* orthorhombic In₄GaP₂As₃ (Imm2, No. 44): PET-OMat-S (machine-learned potential) bulk elastic modulus 54 GPa
* GaAl2P3 (Imm2), (010) surface, 11.7 Å film: DFT (PBE) γ_surf 0.92 J/m²
* Ti3Pt (Pm-3n): DFT (PBEsol) cell length a 4.979 angstrom; vs lab value: a = 5.033 Å (A15)
* tetragonal GeS₂ (P4₂/nmc, No. 137): PBE+D3(BJ) cell length a 3.486 angstrom, cell parameter along the c axis 10.85 angstrom, D_calc 3.446 g cm⁻³, average nearest-neighbor distance 2.251 angstrom, average distance d_avg from Ge to the 4 nearest atoms 2.251 angstrom; vs lab value: a = 3.469, c = 10.975 Å (powder, Rietveld refinement); GeS2 (phase not stated): density 2.94 g/cm³ (287 K)
* Sc2GaN3 (P-3m1), neutral Ga vacancy, 24-atom cell: DFT (PBE) (remark: doubtful) net spin magnetisation per cell 0.159 Bohr magnetons, maximum spin magnetic moment on a single atom 0.016 Bohr magnetons
* SnSi3 (R3m), (11-20) surface, 12.2 Å film, hydrogen-capped: r2SCAN meta-GGA E_surf with the bulk solid and H₂ molecules as reference states 0.083 J/m²
* (001) orthorhombic TiB surface (Pnma, No. 62), t_film = 6.8 Å: DFT (PBEsol) density of states N(E) averaged over approximately EF ± 0.2 eV 0.803 states/eV per atom
* trigonal ordered Sc₀.₅In₀.₅N (P3̄m1, No. 164), neutral V_{Sc} defect (site 1 of 2), supercell of 36 atoms: DFT (PBEsol) average displacement of first-nearest-neighbor atoms away from the defect site 0.159 angstrom, max. displacement of host atoms 0.173 angstrom
* (112̄0) trigonal InAl₂As₃ surface (P3m1, No. 156), t_film = 6.2 Å: HSE06@PBE conduction band minimum below the vacuum level 4.65 eV
* (001) cotunnite-type CaF₂ surface, t_film = 10.4 Å: DFT (PBEsol) calculated band gap Eg 6.60 eV; vs lab value: bulk CaF2 (fluorite, Fm-3m): band gap 12.0 eV
* LaY (P3m1): DFT (PBE) V/N 34.7 Å3/atom
* (100) orthorhombic Ni₃Fe surface (Pmmn, No. 59), t_film = 8.0 Å: SevenNet-l3i5 (machine-learned potential) γ_surf 2.01 J/m²
* cubic Co (Fm3̄m, No. 225), neutral V_{Co} defect, 27-atom host supercell, chemical potentials taken from the elemental phases: DFT (PBEsol) formation energy E_f 2.01 eV; vs lab value: Co (fcc, Fm-3m): vacancy formation energy 1.25 eV (polycrystal, 833 to 1333 K, inferred from quenched-in internal friction, attribution to single vacancies uncertain, quenching)
* orthorhombic ordered Si₀.₅Ge₀.₅ (Iba2, No. 45): DFT (PBE) D_calc 4.181 g cm⁻³, average nearest-neighbor distance 2.397 angstrom, cell length a 6.839 angstrom, lattice parameter b 6.841 angstrom, cell parameter along the c axis 6.839 angstrom, average distance d_avg from Si to the 4 nearest atoms 2.429 angstrom
* cubic AuLiZn₂ (Fm3̄m, No. 225), neutral Au_{Zn} defect, supercell of 32 atoms: r2SCAN+D4 density of states N(E) averaged over approximately EF ± 0.4 eV 0.254 states/eV per atom
* beta-SiC: MACE-MPA-0 (machine-learned potential) V/N 10.6 Å3/atom; vs lab value: volume 10.35 Å³/atom (diffraction)